{"compound": "Pt3SSe5", "space_group": "P3m1, trigonal", "method": "HSE06+D3(BJ)", "remark": "doubtful: it relaxed to a cell whose proportions differ from the given one's by over 8%", "calculated bandgap [eV]": 0.00}
{"compound": "GaAl2As2Sb", "space_group": "I-4m2", "method": "PET-MAD-S 1.6 (machine-learned potential)", "K0 [GPa]": 61}
{"compound": "La3InS6", "space_group": "R3, rhombohedral", "method": "SevenNet-0 (machine-learned potential)", "K0 [GPa]": 59}
{"compound": "Sr3CaN2Cl2", "space_group": "R-3m, rhombohedral", "method": "PBEsol", "remark": "without LO-TO splitting", "highest Γ-point phonon frequency [cm-1]": 422}
{"compound": "Zr2GaC", "space_group": "R3m, rhombohedral", "method": "PBEsol", "V/N [Å³/atom]": 16.6}
{"compound": "HfZrO4", "space_group": "Pmmn, orthorhombic", "system": "applied [010]–[100] shear of +1.5%", "method": "PET-MAD-S 1.6+D3(BJ) (machine-learned potential)", "total energy per atom referenced to zero strain [meV per atom]": 1.419, "shear stress [GPa]": 2.692}
{"compound": "Ti2Cd", "space_group": "I4/mmm, tetragonal", "system": "at the lattice parameters of Ti2Ir", "method": "HSE06", "calculated bandgap [eV]": 0.00}
{"compound": "Nb5Mo3", "space_group": "P4/mmm, tetragonal", "method": "PET-OMat-S (machine-learned potential)", "V/N [Å³/atom]": 17.3}
{"compound": "Li4Te3S", "space_group": "P1", "method": "r2SCAN", "formation energy per atom [eV/atom]": -0.87}
{"compound": "GdOF", "space_group": "P4/nmm, tetragonal", "method": "r²SCAN+SOC", "largest on-site spin moment [Bohr magnetons]": 6.701, "largest absolute orbital contribution to an atom's magnetic moment [Bohr magnetons]": 0.008}
{"compound": "HfNbInC", "space_group": "P-3m1, trigonal", "method": "HSE06", "calculated bandgap [eV]": 0.00}
{"compound": "Tl3NbO4", "space_group": "Imm2, orthorhombic", "system": "under 6 GPa pressure", "method": "RS-DDH", "calculated smallest valence-to-conduction band gap at the same k-point [eV]": 3.432}
{"compound": "Hg2Br3I", "space_group": "Cm, monoclinic", "system": "under 0.5 GPa pressure", "method": "SevenNet-l3i5+D3(BJ) (machine-learned potential)", "V/N [Å³/atom]": 31.8}
{"compound": "Pb4C3Ge", "space_group": "I-42m, tetragonal", "method": "vdW-DF-cx", "formation energy per atom [eV/atom]": 1.29}
{"compound": "Ti5W3", "space_group": "P4/mmm", "method": "HSE06", "V/N [Å³/atom]": 16.5}
{"compound": "CrNi5", "space_group": "Cmmm, orthorhombic", "method": "HSE06", "remark": "doubtful", "V/N [Å³/atom]": 11.8}
{"compound": "Hf4N4At3Br", "space_group": "Fmm2, orthorhombic", "method": "r²SCAN+D3(BJ)", "formation energy per atom [eV/atom]": -1.75}
{"compound": "phi-AgIn2", "space_group": "I4/mcm, tetragonal", "method": "PBEsol", "V/N [Å³/atom]": 21.8, "experiment": "volume 22.17 Å³/atom (diffraction)"}
{"compound": "hexagonal WC", "space_group": "P-6m2", "system": "+3% biaxial strain in the (11-20) plane, other dimensions held", "method": "PET-MAD-S 1.6 (machine-learned potential)", "total energy per atom referenced to zero strain [meV per atom]": 50.13, "mean in-plane stress (negative in compression) [GPa]": 24.74}
{"compound": "RbMg4Sb3", "space_group": "P4/mmm, tetragonal", "system": "under 2 GPa pressure", "method": "PET-MAD-S 1.6+D3(BJ) (machine-learned potential)", "V/N [Å³/atom]": 28.1}
{"compound": "TlAl3P4", "space_group": "P3m1, trigonal", "method": "HSE06", "K0 [GPa]": 81}
{"compound": "RuPdGa2", "space_group": "Fm-3m", "method": "HSE06", "electronic density of states near the Fermi level (within about 0.2 eV) [states/eV per atom]": 0.312, "mean magnitude of the group velocity on the Fermi surface [10⁵ m/s]": 6.153, "GH [GPa]": 65.61, "Young's modulus (Voigt–Reuss–Hill average) [GPa]": 176.9, "elastic tensor component C11 [GPa]": 259.0, "elastic tensor component C12 [GPa]": 161.7}
{"compound": "Cd2Al2S2Se3", "space_group": "P-3m1", "method": "PET-MAD-S 1.6+D3(BJ) (machine-learned potential)", "GH [GPa]": 21.31, "Young's modulus (Voigt–Reuss–Hill average) [GPa]": 55.12, "elastic tensor component C11 [GPa]": 97.24, "elastic tensor component C12 [GPa]": 40.57, "elastic tensor component C13 [GPa]": 21.82, "elastic tensor component C33 [GPa]": 57.57}
{"compound": "Ti3VC2As2", "space_group": "P3m1, trigonal", "method": "PBEsol", "remark": "without LO-TO splitting", "highest Γ-point phonon frequency [cm-1]": 637}